Calculated properties

compound & space group & system & functional & remark & highest zone-center phonon [cm-1] & expt. \\
\hline
AlCl3 & C2/m & -0.75% biaxial strain in the (001) plane & PBE+D3(BJ) & without LO-TO splitting & 447 & - \\
aluminum molybdenum nitride (AlMoN2) & #164 & - & DFT-PBEsol & without LO-TO splitting & 721 & - \\
LiC & Immm & +3% biaxial strain in the (010) plane & DFT-PBEsol & without LO-TO splitting & 1886 & unstrained LiC (Immm): highest zone-centre phonon 1872 cm⁻¹ (powder, Raman at room temperature) \\
tantalum tungsten molybdenum sulfide (TaW2MoS8) & #156 & - & GFN1-xTB (tight binding) & without LO-TO splitting & 446 & - \\
SnSi7C8 & P3m1 & -3% uniaxial strain along [0001] & r2SCAN+D3(BJ) & without LO-TO splitting & 1012 & - \\
niobium vanadium nitride (NbVN2) & #25 & (001) biaxial strain, ε = +0.8% & DFT (r2SCAN) & without LO-TO splitting & 624 & - \\
cadmium rhodium germanide (CdRhGe3) & #107 & - & PET-OMat-S (machine-learned potential) & without LO-TO splitting & 220 & - \\
rock-salt PbTe & #225 & +1.2% [001] uniaxial strain & DFT-PBEsol & without LO-TO splitting & 43 & unstrained PbTe (Fm-3m): highest zone-centre phonon 31.69 cm⁻¹ (300 K, zone-centre TO phonon) \\